Simulation summary

1. SSe$_{3}$TaW [P3m1]: r2SCAN+D3(BJ) (remark: doubtful) electronic density of states near the Fermi level (within about 0.4 eV) 0.358 states/eV per atom
2. ferroelectric LiNbO$_{3}$ [R3c]: HSE06@PBE computed maximum gap around the Fermi energy 5.484 eV, computed occupied-unoccupied gap 5.484 eV [experiment: band gap 4.0 eV (trigonal)]
3. TiW [P21/m], (001) surface, 10.3 Å film: EAM (force field) E$_{surf}$ 1.6 J/m2
4. KNa2AuO [P4/mmm]: DFT (PBEsol) G$_{VRH}$ 17.00 GPa, Hill Young's modulus E$_{H}$ 42.56 GPa, highest phonon frequency at q = 0 for the cell used in the calculation 346.6 cm^-1
5. CdSiBi2 [I-42d]: DFT (r2SCAN) average volume per atom 34 A^3/atom
6. TaRu3 [Pm-3m], (111) surface, 4.5 Å film: DFT (PBEsol) electronic density of states near the Fermi level (within about 0.2 eV) 1.191 states/eV per atom
7. 3R-MoSSe, freestanding sheet, 2 layers thick: HSE06@PBE computed energy band gap 1.4 eV [experiment: MoSSe (Janus 1H monolayer, P3m1): optical gap 1.75 eV (monolayer, 77 K, photoluminescence)]
8. BiSbTe$_{3}$, freestanding sheet: DFT (PBE) unit-cell parameter a 4.369 angstrom, lattice parameter b 7.586 angstrom, thickness t measured between outermost atomic centres 7.525 angstrom
9. ordered Hf$_{0.5}$Ti$_{0.5}$O$_{2}$(010) surface [Pc], thickness t = 15.8 Å: hybrid DFT (HSE06) electron affinity 4.1 eV
10. BaS$_{2}$ [C2/c]: DFT (PBE) unit-cell parameter a 9.324 angstrom, lattice parameter b 4.823 angstrom, cell length c 9.099 angstrom, mass density 3.697 g/cm^3, avg. NN distance r$_{NN}$ 2.480 angstrom, lattice parameter β (conventional cell) 117.8 degrees [experiment: a = 9.299, b = 4.736, c = 8.993 Å (diffraction, on the paper's own axes), density 3.84 g/cm³ (YbS2 type, single crystal, X-ray density, X-ray diffraction)]
11. AlGeO$_{8}$SiTa [I$\bar{4}$m2]: DFT (PBE) (remark: doubtful) hole effective mass (harmonic mean over directions) 1.439 m_e
12. AlGaInN$_{3}$ [Cc]: SevenNet-0 (machine-learned potential) E$_{form}$ -0.6 eV per atom
13. MgZnO2 [Pm], neutral Zn vacancy (site 2 of 3), 24-atom cell: DFT (r2SCAN) average outward movement of the atoms coordinating the defect site 0.213 angstrom, maximum displacement of a host atom from its unrelaxed position 0.245 angstrom
14. PtSe$_{4}$Sn [C2/m], freestanding sheet, 1L nanosheet: DFT-LDA E$_{vac}$ − E$_{VBM}$ 5.5 eV
15. NbO$_{4}$W [P$\bar{6}$m2], point defect Al$_\text{Nb}$, 1 out of 4: PBE+D3(BJ) energy of substitution 0.8 eV
16. C$_{2}$SiTa [P3m1]: AM05 electronic density of states near the Fermi level (within about 0.4 eV) 0.335 states/eV per atom
17. ordered Hf$_{0.5}$Zr$_{0.5}$O$_{2}$ [I4$_{1}$/a]: PBE+rVV10L (remark: doubtful: it includes the strain energy of another functional's geometry) enthalpy of mixing ΔH$_{mix}$ from the P42/nmc end members HfO$_{2}$ and ZrO$_{2}$ 0.824 meV atom⁻¹
18. half-Heusler AuLuSn: PET-OMAD-S (machine-learned potential) E$_{form}$ -0.8 eV per atom
19. ordered PtGe$_{0.5}$Si$_{0.5}$(001) surface [P2$_{1}$/c], thickness t = 11.0 Å: DFT-LDA electronic density of states near the Fermi level (within about 0.2 eV) 0.356 states/eV per atom
20. BGaP$_{2}$(11$\bar{2}$0) surface [R3m], thickness t = 5.2 Å: DFT-LDA avg. NN distance r$_{NN}$ 1.994 angstrom, slab thickness between the outermost nuclei 4.159 angstrom, minimum nearest-neighbour distance 1.871 angstrom
21. Th2SbN2 [I4/mmm], neutral Sb vacancy, under -2% of biaxial strain in the (001) plane, 25-atom cell, from the pure elements: DFT (r2SCAN) formation energy E$_{f}$ 1.2 eV
22. ordered Sn$_{0.75}$Ge$_{0.25}$O$_{2}$ [P2]: rev-vdW-DF2 enthalpy of mixing ΔH$_{mix}$ from the Pbcn end members SnO$_{2}$ and GeO$_{2}$ 21.34 meV atom⁻¹
23. RbCuO [I4/mmm], N substituting for O, 8.33% N: DFT (PBEsol) unit-cell parameter a 9.412 angstrom, cell length c 5.777 angstrom, mean distance between the dopant and its 2 nearest neighbours 1.783 angstrom, ΔV/V (per-atom volumes) 0.853 %
24. TiNbMo2 [Imm2], (010) surface, 6.6 Å film: MACE-MPA-0 (machine-learned potential) E$_{surf}$ 2.4 J/m2